Hf1 O6 Sn1 Sr2 in I4/m
functional: SevenNet-l3i5+D3(BJ) (machine-learned potential)
volume: 13.6 Å³ per atom

Cd1 Ge2 O4 Pt1 in Cm
functional: rev-vdW-DF2
volume: 13.4 Å³ per atom

bcc Fe in Im-3m
functional: PET-OMat-S (machine-learned potential)
volume: 11.4 Å³ per atom
experiment: volume = 11.77 Å³/atom (300 K, diffraction)

In2AlBAs4 in Cm
functional: DFT-PBEsol
volume: 22.7 Å³ per atom

rhombohedral AgBiSe2, ε_[0001] = +1.5%, uniaxial
functional: DFT-PBE
volume: 25.4 Å³ per atom
experiment: unstrained AgBiSe2 (R-3m): volume = 24.77 Å³/atom (diffraction)

Ga6 Na1 Sr1 in P4/mmm
functional: r2SCAN+D3(BJ)
volume: 20.2 Å³ per atom

InZnSiN3 in Cc, -1.2% biaxial strain in the (001) plane
functional: DFT-PBEsol
volume: 11.6 Å³ per atom

Nb1 O9 Sr3 Ti2 in P4/mmm, -1.5% isotropic strain within the (001) plane
functional: MACE-MPA-0 (machine-learned potential)
volume: 12.5 Å³ per atom

Ni1 Se1 Te1 in P3m1
functional: PW91
volume: 20.6 Å³ per atom

tetragonal PbTiO3 in P4mm
functional: DFT (r2SCAN)
volume: 13.2 Å³ per atom
experiment: volume = 12.62 Å³/atom (298 K, diffraction)

Ca2 Na1 Nb3 O10 in P4/mmm
functional: MACE-MPA-0 (machine-learned potential)
volume: 14.7 Å³ per atom

CuAu-ordered GaAlAs2 in P-4m2
functional: MACE-MPA-0 (machine-learned potential)
volume: 23.6 Å³ per atom

Pb8 Se7 Te1 in C2/m, -1% isotropic strain within the (100) plane
functional: MACE-MPA-0 (machine-learned potential)
volume: 30.6 Å³ per atom

C1 N2 Nb1 W2 in Pm
functional: MACE-MPA-0 (machine-learned potential)
volume: 11.2 Å³ per atom

N2 Nb1 Ti1 in C2/m
functional: PET-OMAD-S (machine-learned potential)
volume: 9.9 Å³ per atom

Ge2 Ir1 Ni1 Pd2 in P-4m2
functional: DFT-PBE
volume: 14.9 Å³ per atom

PbZn2PSb in P4mm
functional: MACE-MPA-0 (machine-learned potential)
volume: 25.9 Å³ per atom

Si3 W5 in I4/mcm
functional: DFT-PBEsol
volume: 14.2 Å³ per atom

RuSTe in Cm, +2% biaxial strain in the (001) plane
functional: SevenNet-l3i5 (machine-learned potential)
volume: 21.0 Å³ per atom

O1 S1 Sr2 in P4/mmm
functional: PET-MAD-S 1.6 (machine-learned potential)
volume: 23.1 Å³ per atom

Ga1 In1 N2 in Pmn2_1
functional: GFN1-xTB (tight binding)
volume: 14.9 Å³ per atom

Si4 W3 Zr2 in C2/m
functional: DFT (r2SCAN)
volume: 15.8 Å³ per atom

HgAgBr2 in R3m
functional: PET-MAD-S 1.6 (machine-learned potential)
remark: doubtful: it relaxed to a cell whose proportions differ from the given one's by over 8%
volume: 33.1 Å³ per atom

Fe1 O9 Sr3 Ta2 in C2
functional: PBE+U
volume: 13.4 Å³ per atom

O1 Zn1
functional: PBE+D3(BJ)
volume: 12.1 Å³ per atom
experiment: volume = 11.90 Å³/atom (293 K, diffraction)

B1 SrSe, under 2 GPa pressure
functional: optB88-vdW
volume: 29.6 Å³ per atom
experiment: SrSe (Fm-3m) at ambient pressure: volume = 30.23 Å³/atom (diffraction)

Ge1 O8 Si1 W2 in Cmm2
functional: SevenNet-l3i5 (machine-learned potential)
volume: 10.6 Å³ per atom

A15 V3Sb
functional: DFT-PBE
volume: 15.0 Å³ per atom
experiment: volume = 15.07 Å³/atom (diffraction)

In4 N1 P1 Sb2 in R3m, under 1 GPa pressure
functional: DFT (r2SCAN)
volume: 27.0 Å³ per atom

ReSTe in R3m
functional: PBE+D3(BJ)
volume: 19.8 Å³ per atom
experiment: ReSTe (F-43m): volume = 21.11 Å³/atom (296 K, diffraction)

Hf1 N4 Ti1 V2 in P2/m, +2% isotropic strain within the (001) plane
functional: MACE-MPA-0 (machine-learned potential)
volume: 9.8 Å³ per atom

alpha-Ti
functional: RPBE
volume: 18.0 Å³ per atom
experiment: volume = 17.64 Å³/atom (diffraction)